Computed values

Crystal; Symmetry; Case; Functional; Remark; Result; lab value
LuSeCl; F-43m, #216; -; SevenNet-0+D3(BJ) (machine-learned potential); -; "second-order elastic constant C11 159.8 GPa; second-order elastic constant C12 31.05 GPa; second-order elastic constant C44 -0.12 GPa"; -
KCuO; I4/mmm, #139; +3% (001) biaxial strain, out-of-plane dimension fixed; HSE06 hybrid DFT; -; min. optical phonon freq. at Γ (imag. as negative) 65.64 cm-1; -
PbCaF4; I41/amd; -; HSE06 hybrid DFT; -; theoretical band gap 6.11 eV; -
Y2Ga2Se; C2/m, #12; -; DFT-LDA; -; density of states N(E) averaged over approximately EF ± 0.4 eV 0.257 states/eV per atom; -
CaMgGe; F-43m, #216; -; PET-OMat-S (machine-learned potential); -; "longitudinal acoustic velocity (polycrystalline average) 4.884 km/s; shear sound speed (polycrystalline) 2.929 km/s; θD from elastic constants 325.0 K"; -
GaB3N3As; R3m, #160; lattice parameters set to AlB3N3As values; r2SCAN meta-GGA; -; min. optical phonon freq. at Γ (imag. as negative) 96.94 cm-1; -
InMgF3; Pm-3m; -; DD-r2SCANH; -; theoretical direct gap Eg,dir 5.202 eV; -
titanite-type CaGe2O5; C2/c; +2% biaxial strain in the (001) plane; DFT (PBEsol); -; static dielectric constant ε0 12.6; unstrained CaGe2O5 (phase not stated): static permittivity = 10.9 (ceramic, at 10 GHz)
CdO; Cmc21, #36; -; r2SCAN meta-GGA; -; cell volume per atom 16.5 Å^3/atom; CdO (Fm-3m): volume = 12.94 Å³/atom (diffraction)
HfRuNiSi2; I-4m2; -; RPA@r2SCAN; doubtful: it includes the strain energy of another functional's geometry; enthalpy of formation -0.63 eV/atom; -
Mg4STe3; Pmm2, #25; -; DFT (PBEsol); -; static dielectric constant ε0 8.0; -
Sr4SnP; P4/mmm, #123; -; MS1; -; density of states N(E) averaged over approximately EF ± 0.2 eV 0.424 states/eV per atom; -
Li3MoO3F3; R3, #146; -1% biaxial strain parallel to (0001); HSE06+BSE; -; "Eb^exc of the direct-exciton ground state 2.954 eV; lowest dipole-allowed exciton energy 4.121 eV; refractive index at λ = 589 nm from the Bethe–Salpeter equation 1.806"; -
ScNbP2; R-3m, #166; lattice parameters set to ScZrP2 values; PBEsol+DMFT; -; "highest long-lived on-site d-electron moment in the paramagnetic (PM) phase 0.177 μ_B; largest instantaneous d-electron local moment 1.764 μ_B; mass enhancement m*/m 1.123"; -
cubic CdF2; -; -; PET-OMAD-S (machine-learned potential); -; "arithmetic mean of the Voigt and Reuss shear moduli 28.43 GPa; Young's modulus (Voigt–Reuss–Hill average) 78.27 GPa; second-order elastic constant C11 175.2 GPa; second-order elastic constant C12 71.22 GPa; second-order elastic constant C44 18.52 GPa; highest Γ-point phonon frequency of the simulation cell 389.3 cm-1"; shear modulus = 33 GPa, C11 = 184 GPa (fluorite, single crystal, 295 K), C12 = 68 GPa (fluorite, single crystal, 300 K, ultrasonic), C44 = 22 GPa (fluorite, single crystal, 295 K)
Rb2SrCd2O4; C2/m, #12; -; DFT (PBEsol); -; conduction-band effective mass 0.39 m₀; -